According to the Hubbard-I limit (on PBEsol, with multiplets scaled to measurement), Pr2ScPt2 [R-3, No. 148] has a f-ion oxidation state (Hubbard-I) of 3 and a valence-band-to-f charge-transfer energy in the Hubbard-I approximation of 2.3 eV. At the DFT (r2SCAN) level, Ba2Ni2Ga3Si [Cm, No. 8] shows a net magnetic moment μ of 0.00 Bohr magnetons per atom. At the DFT code (PBEsol) level, Si: silicon with 1 C, 2 O and 2 H added, structure 0cd91a shows a ΔE vs. initial structure of -7.31 eV. According to r²SCAN+rVV10, YCuOSe (001) [P4/nmm, No. 129] (remark: may be polar) has a γ_surf of 1.82 J/m^2. At the DFT (r2SCAN) level, Na4B2O5 [C2/c, No. 15] shows a density ρ of 2.21 g/cm^3 and a cohesive energy E_c of 5.01 eV/atom. According to r²SCAN+D4, Mo3O2S6 [P321, No. 150] has a theoretical band gap E_g of 1.42 eV. At the DFT (r2SCAN) level, GaAlO3 [Pna21] shows an E_form of -2.67 eV/atom. According to DFT (r2SCAN), La2ThGe2 (100) [P4/mbm, No. 127] has a γ_surf of 1.07 J/m^2. According to DFT (r2SCAN), L10 FePd [P4/mmm, No. 123] has a net magnetic moment μ of 1.75 Bohr magnetons per atom. In experiments on Fe0.5Pd0.5 (alloy, Fm-3m), the saturation moment per atom is 1.604 μB. At the VASP (PBEsol) level, the boron-decorated Σ5(310) boundary of iridium shows a grain boundary formation energy of 0.545 J/m^2, a segregation energy of the least strongly bound solute atom of -1.90 eV and a grain boundary excess volume per unit area of 0.558 angstrom. At the DFT (PBEsol) level, ScAlF6 [R-3, No. 148] shows an E_form of -3.77 eV/atom. At the DFT code (PBEsol) level, HfO2: monoclinic HfO2 with 1 O and 4 H added, in charge state +2, structure f694bc shows a ΔE vs. initial structure of -0.69 eV. At the DFT (PBE) level, CsCu4Au4 [P4/mmm, No. 123] shows a density ρ of 10.32 g/cm^3, a ΔE vs. competing phases of 193 meV per atom, a cohesive energy E_c of 2.94 eV/atom and a Fermi-level density of states of 0.37 per eV per atom. According to hybrid DFT (HSE06), Y2MoTe3O12 [Pnma, No. 62] has a theoretical band gap E_g of 4.14 eV. According to DFT (r2SCAN), Eu2Ni3Sb4 [P-4m2, No. 115] has a cell volume per atom of 22.3 Å3/atom. According to our DFT code (r²SCAN), the 4H polytype of SiC containing 10^20.5 Al dopant atoms/cm³ after growth at 2200 °C in a 10^−1 bar hydrogen ambient with anion share 0.9 (remark: hydrogen from H2 or its compound with the anion, whichever gives it the lower chemical potential) has a log₁₀ of the valence-band hole concentration in cm⁻³ of 20.50, an E_A − E_V of 0.160 eV and a thermodynamic supersaturation of -0.138 eV. At the DFT (r2SCAN) level, SrPtP [P213, No. 198] shows an E_form of -1.26 eV/atom. According to DFT (r2SCAN), YZr3AlGe3 [Pmm2, No. 25] has a cell volume per atom of 20.0 Å3/atom. At the DFT (PBEsol) level, AcAlO3 [Pm-3m, No. 221] (compare: mixture) shows a band gap calculated with the PBEsol functional of 4.00 eV. At the DFT (PBE) level, InTe-II (100) shows a γ_surf of 0.18 J/m^2. According to DFT (r2SCAN), NaAcSe2 [R-3m, No. 166] has a net magnetic moment μ of 0.00 Bohr magnetons per atom. According to DFT (PBE), Hf2Pd3Au3 [Pmm2] has a net magnetic moment μ of 0.00 Bohr magnetons per atom. At the PET-MAD corrected by r²SCAN, by classical dynamics level, layered perovskite NaLaTiO4 (element: Na, temperature: 600, vacancies: 2) (remark: an upper limit) shows a log10 Na self-diffusivity (or upper limit) in MD simulations with a DFT-corrected force field at T = 600 K and 2% Na-site vacancy concentration of -7.43 cm²/s and a base-10 logarithm of the partial ionic conductivity of sodium at 600 K with 2% of Na sites unoccupied (value or upper bound) of -2.93 log₁₀ of S/cm. According to DFT (r2SCAN), MgCuAu4Zn4 [R-3m, No. 166] has a cell volume per atom of 15.4 Å3/atom. At the VASP (PBEsol with hybrid band edges) level, GaAs grown in a hydrogen ambient (10^−1 bar, 1000 °C, anion share 0.7) with Zn at a doping level of 10^20.21 cm⁻³ and given a post-growth anneal at 475 °C shows a log₁₀ of the valence-band hole concentration in cm⁻³ of 20.16, an E_A − E_V of 0.0223 eV, a common logarithm of the compensating charge per cubic centimetre of 19 and a thermodynamic supersaturation of -0.111 eV. According to DFT (r2SCAN), KBi2CuTe4 [P2/m, No. 10] has a density ρ of 6.31 g/cm^3, a ΔE vs. competing phases of 31 meV per atom and a cohesive energy E_c of 2.73 eV/atom. At the DFT (r2SCAN) level, ReMn2Rh3 [P4/mmm, No. 123] shows an E_form of -0.34 eV/atom. According to DFT (r2SCAN), SrNiGe (100) [Pnma, No. 62] (without spin polarization) has a γ_surf of 0.86 J/m^2. According to DFT (PBE), hexagonal close-packed Rh (0001) has a work function of 5.21 eV. When Rh (fcc, Fm-3m) is measured, the work function is 4.8 eV (photoelectric). According to DFT (r2SCAN), UAl4 [I4/mmm, No. 139] has an E_form of -0.14 eV/atom. In the lab, UAl4 (Imma) shows a formation enthalpy of -129.7 kJ/mol. According to DFT (PBE), LaThTc4 [P-3m1] has a net magnetic moment μ of 0.00 Bohr magnetons per atom. At the DFT (r2SCAN) level, Na4MgGe2Se6 [C2, No. 5] shows a r2SCAN electronic dielectric constant of 5.32.